Within PET-OMAD-S (machine-learned potential), NbAg (R-3m) is found to have an average volume per atom of 17 Å³/atom.
A sheet of Zr₂SSe₃ (on the lattice of Mo2SSe3) was studied in WC, where its computed electronic band gap equals 0.0 eV.
Within DFT-PBEsol, potassium hexafluoromolybdate(III) (K₃MoF₆) (Fm-3m, #225) is found to have an average volume per atom of 18 Å³/atom.
Within DFT-PBEsol, the gallium aluminum oxide Ga₃AlO₆ (R3, #146) (+3.6% uniaxial strain along [11-20]) is found to have an effective mass of electrons of 0.26 m_0.
Within DFT-r2SCAN, TiP₂S₆ (Fdd2, #43) is found to have an average volume per atom of 26 Å³/atom. When it is measured, the volume is 24.13 Å³/atom (diffraction).
Within DFT-PBE, the tungsten molybdenum silicide W₃Mo₂Si₁₀ (C2/m, #12) (remark: doubtful: it includes the strain energy of another functional's geometry) is found to have a ΔHf of -0.4 eV atom⁻¹.
LiCdPtSn (F-43m) was studied in DFT-PBEsol, where its ΔHf equals -0.5 eV atom⁻¹.
FeRu intermetallic (Pm-3m, #221) was studied in DFT-r2SCAN, where its net spin moment equals 0.0 Bohr magnetons per atom.
Within DFT-PBEsol, zircon (ZrSiO₄) (+1.5% biaxial strain in the (100) plane) is found to have an average volume per atom of 11 Å³/atom. As measured, unstrained ZrSiO4 (I41/amd) has a volume of 10.94 Å³/atom (diffraction).
Al₂In₂N₃Sb (P3m1, #156) was studied in DFT-r2SCAN, where its N(E) within ~0.2 eV of EF equals 0.121 states/eV per atom.
FeCoNi (P3m1) was studied in MACE-MPA-0 (machine-learned potential), where its ΔHf equals 0.0 eV atom⁻¹.
the sodium copper scandium fluoride Na₂CuScF₆ (Fm-3m, #225) was studied in DFT-PBE (remark: doubtful: the gap is so narrow that the bands may be crossed or inverted), where its computed min. direct gap equals 0.271 eV.
the barium strontium hafnium oxide BaSrHf₂O₆ (Cmmm, #65) (+1.5% uniaxial strain along [100], other dimensions held) was studied in DFT-PBEsol, where its E_strained − E_unstrained equals 2.722 meV per atom and its uniaxial stress σ (positive in tension) equals 4.359 GPa.
PbSi5Ge6 (Cm) was studied in vdW-DF-cx, where its average volume per atom equals 23 Å³/atom.
the indium gallium aluminum nitride In₂GaAlN₄ (P3m1, #156) (-1.2% uniaxial strain along [0001]) was studied in DFT-PBEsol, where its unit-cell parameter a equals 3.344 Å, its cell length c equals 10.81 Å, its calculated density equals 6.065 g/cm^3, its mean NN distance equals 1.984 Å, its shortest bond length from N to its first coordination sphere equals 1.878 Å and its distance from nitrogen to the furthest atom in its first coordination sphere equals 2.173 Å.
In₈P₃As₅ (Pm, #6) was studied in PET-OMat-S+D3(BJ) (machine-learned potential), where its lowest zone-center optical phonon frequency (negative if imaginary) equals 34.31 cm⁻¹.
Within DFT-PBEsol, the yttrium gallium aluminum oxide Y₂GaAlO₆ (P-6m2, #187) (remark: without LO-TO splitting) is found to have a maximum zone-center phonon frequency (no LO-TO splitting) of 810 cm⁻¹.
Within DFT-HSE06, ScYSi₂O₇ (C2, #5) (+2% biaxial strain in the (001) plane) is found to have a computed min. direct gap of 6.449 eV.
Within DFT-PBEsol, LiPSe₂ (Cc, #9) is found to have a calculated density of 4.042 g/cm^3, a mean NN distance of 2.377 Å, a unit-cell parameter a of 12.00 Å, a lattice parameter b of 5.401 Å, a cell length c of 5.399 Å and a β (conventional cell) of 113.1 deg.
Ti₃MoAl₈ intermetallic (Imm2, #44) (-3% uniaxial strain along [100], other dimensions held) was studied in PET-OMat-S (machine-learned potential), where its E_strained − E_unstrained equals 7.270 meV per atom and its uniaxial stress σ (positive in tension) equals -5.160 GPa.
zincblende SiGe was studied in DFT-r2SCAN, where its polycrystalline longitudinal sound velocity equals 6.598 km s⁻¹, its transverse acoustic velocity vT in polycrystalline form equals 4.016 km s⁻¹ and its Debye temperature (elastic) equals 475.8 K.
Within MACE-MPA-0 (machine-learned potential), lanthanum copper oxyselenide (LaCuOSe) (P4/nmm, #129) (+1% biaxial strain in the (110) plane) is found to have an average volume per atom of 19 Å³/atom. Measurements on unstrained LaCuOSe (P4/nmm) find a volume of 18.19 Å³/atom (diffraction).
Within SevenNet-l3i5 (machine-learned potential), the lanthanum bismuth antimonide La₄BiSb (Cmcm, #63) is found to have a Voigt–Reuss–Hill shear modulus of 15.12 GPa, a polycrystalline Young's modulus (Hill) of 41.27 GPa, a highest zone-center phonon frequency of the computed cell of 110.8 cm⁻¹ and a total-energy difference E − E(ordered I4mm) of 3.874 meV per atom.
TiMg₂SiO₆ (R3, #146) was studied in DFT (LDA), where its computed electronic band gap equals 3.3 eV.
Within TPSS, Pd2NiPtGe4 (Pm) (remark: doubtful: it includes the strain energy of another functional's geometry) is found to have a ΔHf of -0.4 eV atom⁻¹.
Within r2SCAN+rVV10, Ge₂SSe (Pm, #6) is found to have a shortest bond length from S to its first coordination sphere of 2.423 Å and a distance from sulfur to the furthest atom in its first coordination sphere of 2.454 Å.
zinc metavanadate (ZnV₂O₆) (C2, #5) (+0.8% biaxial strain in the (001) plane) was studied in DFT-PBE (remark: doubtful: this method may have relaxed the cell to another structure than the given one), where its distance from zinc to the furthest atom in its first coordination sphere equals 1.962 Å and its (001) out-of-plane strain equals -0.539 %.
Within DFT-PBE, CuAu-ordered Ga₂AsSb (P-4m2, #115) (+4.5% uniaxial strain along [001], other dimensions held) (remark: doubtful) is found to have a uniaxial stress σ (positive in tension) of 3.546 GPa.
Within DFT (LDA), Ge2VSbSe5 (P3m1) is found to have a DOS at EF of 0.326 states/eV per atom, a spin polarisation of the electronic states near the Fermi level of 99.98 % and a largest local magnetic moment (spin contribution) of 2.120 μ_B.
germanium(II) telluride (GeTe) (F-43m, #216) was studied in DFT-r2SCAN, where its computed electronic band gap equals 0.0 eV. In experiments on GeTe (R3m), the optical gap is 0.8 eV (crystalline, approximate absorption edge, probably Burstein-shifted above the true gap).
the strontium hafnium tin oxide Sr₂HfSnO₆ (P4/m, #83) was studied in DFT-PBEsol, where its bulk modulus K equals 161 GPa.
Within DFT-PBE, cadmium indium selenide (CdIn₂Se₄) (Fd-3m, #227) (on the lattice of CdIn2S4) (remark: doubtful) is found to have a low-frequency dielectric constant of 13.